stishovite (SiO2) (P4_2/mnm) by HSE06@PBE → calculated largest spacing between adjacent energy levels near the Fermi level 7.514 eV, calculated energy of the lowest unoccupied state relative to the highest occupied state 7.514 eV; vs experiment: optical gap 8.75 eV (single crystal, 290 K, optical absorption threshold)
GaTe, neutral Ga-on-Te antisite in a sheet, 36-atom cell by PBE → calculated largest spacing between adjacent energy levels near the Fermi level 0.921 eV, calculated energy of the lowest unoccupied state relative to the highest occupied state 0.000 eV
SnSi3 (Cmcm), neutral F interstitial, 32-atom cell by r2SCAN → calculated largest spacing between adjacent energy levels near the Fermi level 0.282 eV, calculated energy of the lowest unoccupied state relative to the highest occupied state 0.000 eV
trigonal CdZnSeTe (P3m1), neutral zinc vacancy defect (VZn), 36-atom simulation cell by PBEsol → calculated largest spacing between adjacent energy levels near the Fermi level 0.693 eV, calculated energy of the lowest unoccupied state relative to the highest occupied state 0.000 eV
ZnTe (F-43m), Al substituting for Zn, 6.25% Al by PBE+D3(BJ) → calculated largest spacing between adjacent energy levels near the Fermi level 1.134 eV, calculated energy of the lowest unoccupied state relative to the highest occupied state 0.000 eV; vs experiment: undoped ZnTe (F-43m): band gap 2.26 eV
beta-Si3N4 (P63/m), Ga substituting for Si, 1 in 12 by PBE+D3 (remark: doubtful: the moment doesn't fit the electron count, so bands are partly filled on this k-mesh) → calculated largest spacing between adjacent energy levels near the Fermi level 4.281 eV, calculated energy of the lowest unoccupied state relative to the highest occupied state 0.000 eV; vs experiment: undoped Si3N4 (amorphous): band gap 5.0 eV (approximate value)
tetragonal YSc2InN4 (I4/mmm) by PBE0 → calculated largest spacing between adjacent energy levels near the Fermi level 2.342 eV, calculated energy of the lowest unoccupied state relative to the highest occupied state 2.342 eV
2H-SnS2, substitutional hafnium impurity at the tin site (HfSn), on 1 of 9 sublattice sites by PBE+D3(BJ) → calculated largest spacing between adjacent energy levels near the Fermi level 0.927 eV, calculated energy of the lowest unoccupied state relative to the highest occupied state 0.927 eV; vs experiment: undoped SnS2 (hexagonal, P-3m1): band gap 2.3 eV
GeAsSe, Ga substituting for Ge (site 1 of 2) in a sheet, 25% Ga by HSE06 (remark: doubtful: a missing or small moment may come from starting with too little spin, or none) → calculated largest spacing between adjacent energy levels near the Fermi level 2.520 eV, calculated energy of the lowest unoccupied state relative to the highest occupied state 0.000 eV, net magnetic moment of the simulation cell (spin only) 0.000 μ_B, highest spin moment of any atom 0.000 μ_B
SnSiO4 (Pc) by mBJ → calculated largest spacing between adjacent energy levels near the Fermi level 5.622 eV, calculated energy of the lowest unoccupied state relative to the highest occupied state 5.622 eV
orthorhombic CaMg3H8 (Immm) by HSE06 → calculated largest spacing between adjacent energy levels near the Fermi level 3.870 eV, calculated energy of the lowest unoccupied state relative to the highest occupied state 3.870 eV
Zn2SSe (R3m), Bi substituting for Se, 1 in 7 by PBEsol (remark: doubtful: the moment doesn't fit the electron count, so bands are partly filled on this k-mesh) → calculated largest spacing between adjacent energy levels near the Fermi level 0.633 eV, calculated energy of the lowest unoccupied state relative to the highest occupied state 0.000 eV
trigonal Mg2ZnO3 (P-3m1), neutral oxygen vacancy defect (VO) (next to 6 Mg), 24-atom simulation cell by HSE06@PBE → calculated largest spacing between adjacent energy levels near the Fermi level 2.022 eV, calculated energy of the lowest unoccupied state relative to the highest occupied state 1.714 eV
tetragonal InGa2N3 (I-4m2), substitutional carbon impurity at the nitrogen site (CN) (next to 4 Ga), (001) biaxial strain ε∥ = +2% (ordered-cell indexing), 16.7% C by LDA → calculated largest spacing between adjacent energy levels near the Fermi level 0.900 eV, calculated energy of the lowest unoccupied state relative to the highest occupied state 0.000 eV
InB2N3 (Cmc21), Si substituting for B (site 2 of 2), 1 in 16 by r2SCAN → calculated largest spacing between adjacent energy levels near the Fermi level 0.877 eV, calculated energy of the lowest unoccupied state relative to the highest occupied state 0.000 eV
rhombohedral SnGeSTe (R3m), substitutional bismuth impurity at the germanium site (BiGe), on 1 of 7 sublattice sites by mBJ → calculated largest spacing between adjacent energy levels near the Fermi level 0.595 eV, calculated energy of the lowest unoccupied state relative to the highest occupied state 0.000 eV